Calculated properties

r2SCAN meta-GGA predicts that CsCl-type FeAl (remark: doubtful: the cell's symmetry or starting geometry may have kept it from a lower structure) has a magnetic moment per atom of 1.0 μB/atom.
DFT (PBEsol) predicts that Sr3V2O8 (space group C2, no. 5) (-0.8% biaxial strain in the (001) plane) has a calculated minimum vertical band gap of 3.771 eV. Measurements on unstrained Sr3V2O8 (R-3m) find a band gap of 3.75 eV (powder, UV-vis diffuse reflectance).